Calculations on MgHgS2 (P-4m2) (-1% biaxial strain in the (001) plane) with PET-OMat-S (machine-learned potential) yield a strain energy Es of 0.751 meV atom⁻¹ and an average in-plane stress (tensile positive) of -0.495 GPa. Measurements on Zr2N2S (P-3m1) find a = 3.605, c = 6.412 Å (diffraction). With DFT-PBEsol, we obtain for alpha-Zr2N2S a unit-cell edge length a of 3.594 Å, a lattice parameter c of 6.371 Å, a volumetric mass density of 5.650 g/cm3, a mean NN distance of 2.258 Å, a shortest center-to-vertex distance in the Zr coordination polyhedron of 2.123 Å and a maximum distance from Zr to its first-shell neighbors of 2.168 Å. Calculations on beryllium difluoride (BeF2) (P6222) with DFT (LDA) yield a total-energy difference E − E_P3121 of 16.12 meV atom⁻¹. With DFT-PBE, we obtain for sodium indate (NaInO2) (R-3m) an electron effective mass of 0.23 mₑ. As measured, BeO (P63mc) has a volume of 6.90 Å³/atom (diffraction). Calculations on wurtzite BeO (P63mc) with DFT-PBEsol yield a mean atomic volume of 6.9 Å3/atom. Experiment gives GaP0.5As0.5 (alloy, F-43m) a smallest direct gap of 2.04 eV (polycrystal, 1e+17 carriers per cm³, 300 K, electroreflectance). Calculations on Ga2PAs (P3m1) (on the lattice of Al2PAs) with HSE06@PBE yield a calculated minimum vertical band gap of 1.534 eV. As measured, unstrained Zn (P63/mmc) has a plasma energy of 10.01 eV. With PW91, we obtain for hcp zinc metal (P63/mmc) ((11-20) plane strained biaxially by +1.5%) a D(E) averaged from about 0.2 eV below to about 0.2 eV above EF of 0.199 states/eV per atom, a mean carrier speed at the Fermi energy of 14.32 10⁵ m/s, an intraband plasma frequency ωp (isotropic average) of 9.206 eV and a ⟨ρλ⟩ (orientational average) of 9.117 10⁻¹⁶ Ω m². With PET-OMat-S (machine-learned potential), we obtain for PbCdSe2 (R-3m) a lowest zone-center optical phonon frequency (negative if imaginary) of 45.21 cm⁻¹. With PET-MAD-S 1.6 (machine-learned potential), we obtain for Ag2CuIn (I-4m2) a lowest zone-center optical phonon frequency (negative if imaginary) of 94.91 cm⁻¹. In experiments on Bi2O2Se (I4/mmm), the electron mass is 0.14 m_e (body-centred tetragonal, single crystal, in the basal plane, 10 K, ARPES). With PW91, we obtain for bismuth oxyselenide (Bi2O2Se) (I4/mmm) an electron effective mass of 0.17 mₑ. Calculations on defect chalcopyrite cadmium gallium telluride with PET-OMAD-S (machine-learned potential) yield an elastic tensor component C44 of 26.02 GPa, a VRH Poisson's ratio of 0.246, a polycrystalline longitudinal sound velocity of 3.018 km s⁻¹, a transverse acoustic velocity vT in polycrystalline form of 1.751 km s⁻¹ and a Debye temperature (elastic) of 183.5 K. Calculations on zinc-blende BeS (F-43m) with DFT-PBEsol yield an electron effective mass of 0.36 mₑ. With DFT-PBEsol, we obtain for C15 LaRh2 (at the lattice parameters of LaPt2) a B0 of 112 GPa. With PET-OMAD-S (machine-learned potential), we obtain for fluorite-type PtAl2 (Fm-3m) (+4.5% biaxial strain in the (110) plane) a lowest zone-center optical phonon frequency (negative if imaginary) of 210.2 cm⁻¹. Calculations on In4P3As (P-43m) with DFT (LDA) yield a mean atomic volume of 25.3 Å3/atom. With DFT-PBEsol, we obtain for VNb2C (P63/mmc) (remark: not the ground state) a D(E) averaged from about 0.2 eV below to about 0.2 eV above EF of 0.899 states/eV per atom, a degree of spin polarisation around EF of 4.47 % and a largest single-site spin moment (m_max) of 1.168 μ_B.